Simulation summary

Task: estimate the r2SCAN+D4 result for wurtzite aluminum antimonide (-1% equibiaxial strain in (11-20)).
Answer: calculated smallest direct gap 1.320 eV
When unstrained AlSb (F-43m) is measured, the smallest direct gap is 2.3 eV.